Simulation summary

Al7P3SbAs3 in P1 was studied in HSE06@PBE, where its calculated band gap equals 2.00 eV.

Within PBE+D3(BJ), a two-dimensional (2D) nanosheet of zinc gallium sulfide in R-3m (thickness 1 layer) is found to have a calculated band gap of 1.24 eV.

double perovskite caesium silver antimony chloride was studied in PW91, where its calculated band gap equals 1.36 eV.

β-carborundum was studied in DFT (PBE), where its calculated band gap equals 1.37 eV. Experimentally, it has a band gap of 2.2 eV (3C, 298 K).

MgHfTiO<sub>5</sub> in Amm2 was studied in DFT (PBEsol), where its calculated band gap equals 3.07 eV.

A sheet of Sb2OTe2 in C2/m (1 layer) was studied in HSEsol, where its calculated band gap equals 1.39 eV.

Within revPBE+D3(BJ), hexagonal gallium monosulfide is found to have a calculated band gap of 1.62 eV. In the lab, it shows a band gap of 2.5 eV.

alpha-germanium(II) sulfide was studied in PBE0@PBE, where its calculated band gap equals 2.36 eV. When GeS (Pnma) is measured, the band gap is 1.69 eV (orthorhombic layered, 80 K, optical absorption).